Task: estimate the DFT (PBEsol) result for cubic HfO2 (at 12 GPa).
Answer: frequency of the lowest Γ-point optical mode (negative values denote imaginary frequencies) 279.5 1/cm and direction-averaged optical dielectric constant 5.211
As measured, HfO2 (phase not stated) at ambient pressure has an electronic permittivity of 4 (from refractive index squared).

Task: estimate the DFT (PBEsol) result for rhombohedral Zn5Sn [#155] (remark: doubtful: it includes the strain energy of another functional's geometry).
Answer: formation energy 0.1 eV/atom

Task: estimate the DFT (r2SCAN) result for NiAs-type CrTe.
Answer: a 4.127 Å, lattice parameter c 6.438 Å, density 6.281 g/cm^3, mean NN distance 2.875 Å, min. Te–1NN distance 2.875 Å and first-shell Te bond distance (max.) 2.875 Å
When it is measured, a = 3.978, c = 6.228 Å (NiAs type, 298 K).

Task: estimate the DFT (PBE) result for CuPt-ordered Ga2PAs (remark: without LO-TO splitting).
Answer: ω_max(Γ) 337 1/cm

Task: estimate the PET-OMat-S (machine-learned potential) result for Sn3CGe2 [P3m1].
Answer: compression modulus 53 GPa

Q: What does DFT (r2SCAN) give for monoclinic Ca4IBr7 [#8]?
A: The formation energy is -2.4 eV/atom.

Q: What does DFT (PBEsol) give for rhombohedral MnSnO3 [#161] (remark: doubtful)?
A: The N(E) within ~0.2 eV of EF is 0.089 states/eV per atom.

Q: What does optB88-vdW give for trigonal Na2CuCl3 [#164] (remark: without LO-TO splitting)?
A: The ω_max(Γ) is 255 1/cm.

Q: What does DFT (PBE) give for orthorhombic W2Co2CuAl3 [#47] (-1.5% biaxial strain in the (100) plane)?
A: The N(E) within ~0.2 eV of EF is 0.746 states/eV per atom, the ΔE vs. the undeformed cell is 3.096 meV/atom and the mean in-plane normal stress in the tension-positive convention is -2.653 GPa.

Q: What does PBE+D3(BJ) give for monoclinic Ba4Zn2AsPBi2 [#8] (+3% biaxial strain in the (001) plane, other dimensions held)?
A: The hole conductivity effective mass (directional harmonic mean) is 0.178 m0.

Q: What does PET-OMat-S (machine-learned potential) give for CuAu-ordered InGaSb2 (+2% uniaxial strain along [110], other dimensions held) (remark: without LO-TO splitting)?
A: The ω_max(Γ) is 185 1/cm.

Task: estimate the DFT-LDA result for CsSb [F-43m].
Answer: V/N 74 Å3/atom
Experiment gives CsSb (P212121) a volume of 46.16 Å³/atom (diffraction).

Task: estimate the DFT-LDA result for Al5GaN6 [P4/mmm] (on the lattice of Al5InN6) (remark: doubtful).
Answer: hole conductivity effective mass (directional harmonic mean) 0.572 m0

Q: What does DFT (PBE) give for monoclinic Co3PdTe4 [#10] (remark: doubtful)?
A: The a is 5.418 Å, the b is 3.970 Å, the lattice parameter c is 6.978 Å, the density is 8.782 g/cm^3, the mean NN distance is 2.617 Å and the cell angle beta (conventional cell) is 91.39 °.

Q: What does DFT (PBEsol) give for a sheet of CdBiSe2Cl?
A: The electron band mass is 0.16 m0.

Task: estimate the DFT (PBE) result for monoclinic FeRuCo2Ni2 [#6] (+2% uniaxial strain along [010]).
Answer: first-shell Fe bond distance (max.) 2.589 Å and average Poisson strain -0.599 %

Q: What does DFT (PBEsol) give for tetragonal Cd4HgS5 [#82]?
A: The hole conductivity effective mass (directional harmonic mean) is 0.213 m0, the Hill shear modulus is 17.31 GPa, the Hill Young's modulus EH is 47.46 GPa, the elastic tensor component C11 is 79.72 GPa and the elastic tensor component C12 is 48.96 GPa.

Task: estimate the DFT (r2SCAN) result for an isolated sheet of Ge (remark: doubtful).
Answer: work function 4.6 eV

Q: What does DFT (r2SCAN) give for TaNO [C2/m] (+1.6% biaxial strain in the (001) plane, other dimensions held)?
A: The computed smallest valence-to-conduction band gap at the same k-point is 2.769 eV.
Measurements on unstrained TaNO (C2/m) find a smallest direct gap of 2.59 eV (powder, optical).

Task: estimate the DFT (r2SCAN) result for 4H-Ag (started as P63/mmc).
Answer: density 10.34 g/cm^3, mean NN distance 2.891 Å, a 2.891 Å, lattice parameter c 9.572 Å and shortest Ag–X distance (X any atom) 2.891 Å
As measured, Ag (P63/mmc) has a = 2.886, c = 10 Å (diffraction). As measured, Ag (phase not stated) has a density of 10.5 g/cm³ (293 K, cubic).

Task: estimate the DFT (PBEsol) result for tetragonal AuTa [#123].
Answer: V/N 17 Å3/atom

Q: What does DFT (PBE) give for orthorhombic CrMoN2 [#25] (+2% biaxial strain in the (001) plane)?
A: The first-shell Cr bond distance (max.) is 2.123 Å and the out-of-plane strain normal to (001) is -1.097 %.

Task: estimate the DFT (PBEsol) result for tetragonal TiCuPtAl [#99].
Answer: formation energy -0.6 eV/atom

Task: estimate the DFT (PBEsol) result for orthorhombic FeCo2B [#62].
Answer: formation energy -0.3 eV/atom

Task: estimate the DFT-LDA result for rhombohedral PbGe9 [#160].
Answer: V/N 24 Å3/atom

Task: estimate the DFT (PBE) result for orthorhombic LaLuO3.
Answer: formation energy -3.6 eV/atom

Task: estimate the PET-OMat-S (machine-learned potential) result for cubic GaB3P4 [#215].
Answer: estimated Vickers hardness (empirical correlation) 14.71 GPa, polycrystalline P-wave velocity 8.724 km s⁻¹, speed of sound (shear waves, polycrystal) 5.362 km s⁻¹ and Debye temperature ΘD from the average sound velocity 733.6 K

Q: What does DFT (PBE) give for an isolated sheet of AuI?
A: The IP is 5.1 eV.

Task: estimate the DFT (PBE) result for B2 LiAu.
Answer: V/N 15 Å3/atom

Task: estimate the DFT (PBE) result for rhombohedral GaAlP2 [#160] (+3% uniaxial strain along [1-100]).
Answer: hole conductivity effective mass (directional harmonic mean) 0.266 m0, ΔE vs. the undeformed cell 7.261 meV/atom and uniaxial stress (tension positive) 3.777 GPa

Q: What does MACE-MPA-0 (machine-learned potential) give for orthorhombic AlGaB2N4 [#38] (+2% uniaxial strain along [001], other dimensions held)?
A: The ΔE vs. the undeformed cell is 3.927 meV/atom and the uniaxial stress (tension positive) is 7.559 GPa.

Task: estimate the DFT (PBEsol) result for monoclinic CdCu3O4 [#6] (at 5 GPa).
Answer: computed bandgap energy 0.0 eV